PBEsol+D3(BJ) run on LiCd2AlSe4 (I-4, #82) finished: calculated largest energy gap near the Fermi level = 1.592 eV, calculated energy of the lowest unoccupied state relative to the highest occupied state = 1.592 eV
HSE06 run on chalcopyrite cadmium germanium arsenide (I-42d, #122), substitutional copper on the cadmium site (Cu(Cd)), 12.5% Cu substitution finished: calculated largest energy gap near the Fermi level = 0.434 eV, calculated energy of the lowest unoccupied state relative to the highest occupied state = 0.000 eV; vs experimental value: undoped CdGeAs2 (chalcopyrite, I-42d): band gap 0.53 eV (298 K)
PBEsol run on Ga3AlNP3 (Pmm2, #25) finished: calculated largest energy gap near the Fermi level = 0.702 eV, calculated energy of the lowest unoccupied state relative to the highest occupied state = 0.702 eV
PBEsol run on stishovite (silica), substitutional gold on the silicon site (Au(Si)), site fraction 1/16 finished: calculated largest energy gap near the Fermi level = 2.871 eV, calculated energy of the lowest unoccupied state relative to the highest occupied state = 0.459 eV; vs experimental value: undoped SiO2 (P42/mnm): optical gap 8.75 eV (single crystal, 290 K, optical absorption threshold)
HISS run on Ga3AlP4 (I-42m, #121), substitutional indium on the gallium site (In(Ga)) (site 2 of 2), site fraction 1/15 finished: calculated largest energy gap near the Fermi level = 2.565 eV, calculated energy of the lowest unoccupied state relative to the highest occupied state = 2.565 eV
HSE06 run on In7GaTe8 (C2), neutral In vacancy (site 4 of 5), 32-atom cell finished: calculated largest energy gap near the Fermi level = 0.228 eV, calculated energy of the lowest unoccupied state relative to the highest occupied state = 0.000 eV
HSE06 run on BaSc2O4 (I41/amd, #141) finished: calculated largest energy gap near the Fermi level = 4.853 eV, calculated energy of the lowest unoccupied state relative to the highest occupied state = 4.853 eV
r2SCAN run on Rb4AuICl2 (P2/m, #10), substitutional tellurium on the chlorine site (Te(Cl)) (site 2 of 2), site fraction 1/8 finished: calculated largest energy gap near the Fermi level = 2.484 eV, calculated energy of the lowest unoccupied state relative to the highest occupied state = 0.647 eV
HSE06 run on germanium disulfide (I-42d, #122) finished: calculated largest energy gap near the Fermi level = 3.801 eV, calculated energy of the lowest unoccupied state relative to the highest occupied state = 3.801 eV; vs experimental value: GeS2 (phase not stated): band gap 3.4 eV
AM05 run on BaAu2O2 (Fddd, #70) finished: calculated largest energy gap near the Fermi level = 1.613 eV, calculated energy of the lowest unoccupied state relative to the highest occupied state = 1.613 eV
DD-r²SCANH run on SbPbF7 (P-1, #2) finished: calculated largest energy gap near the Fermi level = 7.587 eV, calculated energy of the lowest unoccupied state relative to the highest occupied state = 7.587 eV
DD-r²SCANH run on MgPbBr4 (P2/m, #10), substitutional tin on the lead site (Sn(Pb)), site fraction 1/4 finished: calculated largest energy gap near the Fermi level = 4.350 eV, calculated energy of the lowest unoccupied state relative to the highest occupied state = 4.350 eV
r2SCAN run on Sc3IrO6 (R-3), Ca substituting for Sc, 1 in 12 finished: calculated largest energy gap near the Fermi level = 2.293 eV, calculated energy of the lowest unoccupied state relative to the highest occupied state = 0.000 eV
HSE06 run on AlBiSe, two-dimensional (2D) nanosheet finished: calculated largest energy gap near the Fermi level = 1.590 eV, calculated energy of the lowest unoccupied state relative to the highest occupied state = 1.590 eV
LDA run on PbFCl-type CaFCl, neutral chlorine vacancy (V(Cl)), (001)-oriented, in-plane biaxial strain of +1.2%, supercell size 24 atoms (remark: doubtful: the run may have ended in a false, metastable or unconverged electronic or spin state) finished: calculated largest energy gap near the Fermi level = 4.490 eV, calculated energy of the lowest unoccupied state relative to the highest occupied state = 0.000 eV
DSH run on RbTl3I4 (Cmmm, #65), neutral antisite thallium on the rubidium sublattice (Tl(Rb)), 32 atoms/cell finished: calculated largest energy gap near the Fermi level = 3.321 eV, calculated energy of the lowest unoccupied state relative to the highest occupied state = 3.321 eV
optB86b-vdW run on CaInO2Cl (C2/m, #12), neutral chlorine vacancy (V(Cl)), 30 atoms/cell finished: calculated largest energy gap near the Fermi level = 2.541 eV, calculated energy of the lowest unoccupied state relative to the highest occupied state = 0.000 eV
HSE06 run on lithium aluminum selenide (I-42d, #122), substitutional germanium on the aluminum site (Ge(Al)), 25% Ge substitution finished: calculated largest energy gap near the Fermi level = 1.818 eV, calculated energy of the lowest unoccupied state relative to the highest occupied state = 0.000 eV; vs experimental value: undoped LiAlSe2 (Pna21): band gap 3.6 eV (powder, optical band gap)
HSE06 run on Li3VOF5 (P1, #1), substitutional iron on the vanadium site (Fe(V)), site fraction 1/4 (remark: doubtful: the cell isn't fully relaxed) finished: calculated largest energy gap near the Fermi level = 2.323 eV, calculated energy of the lowest unoccupied state relative to the highest occupied state = 2.323 eV, total magnetization of the cell = 7 μB, largest atomic spin magnetic moment = 3.174 μB
GW (G0W0@r²SCAN) run on Sb2AsS2 (C2/m, #12) finished: calculated largest energy gap near the Fermi level = 0.680 eV, calculated energy of the lowest unoccupied state relative to the highest occupied state = 0.680 eV
RS-DDH run on silver aluminum telluride (I-42d, #122), substitutional iridium on the silver site (Ir(Ag)), site fraction 1/10 finished: calculated largest energy gap near the Fermi level = 1.170 eV, calculated energy of the lowest unoccupied state relative to the highest occupied state = 1.170 eV; vs experimental value: undoped AgAlTe2 (chalcopyrite, I-42d): band gap 2.27 eV (300 K)
HSE06 run on Al3As2Sb (P1), Sn substituting for Al (site 4 of 6), 1 in 12 finished: calculated largest energy gap near the Fermi level = 0.875 eV, calculated energy of the lowest unoccupied state relative to the highest occupied state = 0.000 eV
PBEsol run on monoclinic lanthanum tantalate, substitutional tin on the tantalum site (Sn(Ta)), 25% Sn substitution finished: calculated largest energy gap near the Fermi level = 3.658 eV, calculated energy of the lowest unoccupied state relative to the highest occupied state = 0.000 eV
PBEsol run on Ga4BAs5 (I-4, #82), substitutional selenium on the arsenic site (Se(As)) (next to 4 Ga), site fraction 1/15 finished: calculated largest energy gap near the Fermi level = 0.778 eV, calculated energy of the lowest unoccupied state relative to the highest occupied state = 0.000 eV
mTASK run on MgCd2S2Te (P3m1, #156), neutral oxygen in an interstitial position (O(i)), 24 atoms/cell finished: calculated largest energy gap near the Fermi level = 2.148 eV, calculated energy of the lowest unoccupied state relative to the highest occupied state = 2.148 eV
rev-vdW-DF2 run on CdHgZn2Te4 (Amm2), Li substituting for Hg, 1 in 4 finished: calculated largest energy gap near the Fermi level = 0.500 eV, calculated energy of the lowest unoccupied state relative to the highest occupied state = 0.000 eV
HSE06 run on Pb3Zn2S2Te3 (Cm, #8) finished: calculated largest energy gap near the Fermi level = 1.345 eV, calculated energy of the lowest unoccupied state relative to the highest occupied state = 1.345 eV
HSE03 run on La3MnGaSe7 (P63), neutral He interstitial, 24-atom cell (remark: not the ground state) finished: calculated largest energy gap near the Fermi level = 2.104 eV, calculated energy of the lowest unoccupied state relative to the highest occupied state = 2.104 eV, total magnetization of the cell = 10 μB, largest atomic spin magnetic moment = 4.516 μB
PBE0 run on hexagonal GeSb4Te7 (P-3m1), Nb substituting for Sb (site 2 of 2), 1 in 16 finished: calculated largest energy gap near the Fermi level = 0.811 eV, total magnetization of the cell = 2 μB, largest atomic spin magnetic moment = 1.571 μB; vs experimental value: GeSb4Te7 (amorphous): optical gap 0.5 eV (film, optical transmission)
AM05 run on Ga2GeO5 (Pnnm, #58) finished: calculated largest energy gap near the Fermi level = 2.688 eV, calculated energy of the lowest unoccupied state relative to the highest occupied state = 2.688 eV
PBEsol run on lead metastannate (R-3c, #167), substitutional indium on the tin site (In(Sn)), site fraction 1/6 finished: calculated largest energy gap near the Fermi level = 1.597 eV, calculated energy of the lowest unoccupied state relative to the highest occupied state = 0.000 eV; vs experimental value: undoped PbSnO3 (Fd-3m): band gap 2.8 eV (powder, UV-vis diffuse reflectance)
DD-r²SCANH run on kesterite Cu2ZnGeS4 (I-4), Na substituting for Cu (site 1 of 2), 1 in 10 finished: calculated largest energy gap near the Fermi level = 2.026 eV, calculated energy of the lowest unoccupied state relative to the highest occupied state = 2.026 eV; vs experimental value: undoped Cu2ZnGeS4 (I-4): band gap 2.07 eV (300 K, optical transmission)